{"compound": "Ta3SbO10", "space_group": "Pm", "system": "+0.75% uniaxial strain along [010]", "method": "PBE", "cell length a [Å]": 3.878, "lattice constant b [Å]": 3.906, "c lattice constant [Å]": 13.15, "density ρ [g/cm3]": 6.875, "mean nearest-neighbour distance [Å]": 1.949, "shortest Sb–neighbor distance in the first coordination shell [Å]": 1.950}
{"compound": "α-disodium disulfide", "space_group": "P-62m, No. 189", "method": "PBE", "cell length a [Å]": 7.672, "c lattice constant [Å]": 5.383, "density ρ [g/cm3]": 1.999, "mean nearest-neighbour distance [Å]": 2.527, "minimum nearest-neighbour distance for Na [Å]": 2.860, "measured": "a = 7.629, c = 5.394 Å (X-ray rotation and powder photographs), density = 2.01 g/cm³ (α, Na2O2 type)"}